| Compound | Symmetry | Method | Result | experimental value |
|---|---|---|---|---|
| hexagonal BaAu2 | P6/mmm | r2SCAN meta-GGA | optical reflectivity R at 450 nm 35 %; optical reflectivity R at 550 nm 48 %; optical reflectivity R at 633 nm 47 %; optical reflectivity R at 650 nm 46 % | - |
| Ag2Sb2S5 | P-1 | r2SCAN meta-GGA | average net Bader charge per Ag atom 0.45 e; average net Bader charge per Sb atom 1.24 e; average net Bader charge per S atom -0.68 e | - |
| monoclinic Ba3Pd2Au4 | C2/m | r2SCAN meta-GGA | colour parameter L* 68; colour parameter a* 3; CIELAB b* -2; C* value in CIELAB color space 4 | - |
| Na3Y3HfSe8 | R-3m | r2SCAN+rVV10 | electric field gradient Vzz at Na -0.141 ×10²¹ V/m²; (Vxx − Vyy)/Vzz at the Na site 0.17; Na quadrupolar coupling magnitude 0.355 MHz; highest nuclear quadrupole resonance frequency of sodium 0.178 MHz; electric field gradient Vzz at Y 1.43 ×10²¹ V/m²; (Vxx − Vyy)/Vzz at the Y site 0.13 | - |
| Na2TlInCl6 | R3 | r2SCAN+rVV10 shifted to the HSE06 gap | ordinary refractive index at 589 nm 1.82; nc(589 nm) 1.81 | - |
| ZnCoF6 | R-3 | r2SCAN+U | hole effective mass mh* in the (001) plane 11 m_0; c-axis hole effective mass 33 m_0 | - |
| orthorhombic Sr4Pt3Ag | Pmm2 | r2SCAN meta-GGA | real part of the dielectric function at 633 nm 1.8; optical dielectric constant (imaginary part, 633 nm) 14 | - |
| HfZrPt2Cu2In2 | P-4m2 | r2SCAN meta-GGA | Hf 5d electron count per atom (filled states) 3.2; DOS-weighted average of E − EF over occupied Hf 5d states -2.88 eV; Zr 4d electron count per atom (filled states) 3.1; DOS-weighted average of E − EF over occupied Zr 4d states -2.60 eV; Pt 5d electron count per atom (filled states) 8.9; DOS-weighted average of E − EF over occupied Pt 5d states -3.84 eV | - |
| orthorhombic Na2(IO3)(OH) | Pmn2_1 | r2SCAN shifted to the HSE06 gap | refractive index n (λ → ∞) 1.77; ε_inf 3.14; n(589 nm) 1.81; long-wavelength Δn 0.135; Δn(589 nm) 0.147; Abbe value 28 | - |
| Be2SnGeAs4 | I-4 | GW (G0W0@r2SCAN) | theoretical smallest direct band-gap energy Eg,dir 1.80 eV; QP weight at the VBM 0.78; quasi-particle pole strength at the conduction band bottom 0.79; theoretical band gap with SOC 1.40 eV; theoretical Eg^dir (with SOC) 1.70 eV | - |
| C15H9N3O2 | P-1 | HSE06 hybrid DFT | theoretical VBM–CBM gap 3.33 eV | - |
| KSrScSi2O7 | P21/c | r2SCAN meta-GGA | average volume per atom 13.1 Å³/atom | volume = 13.09 Å³/atom (diffraction) |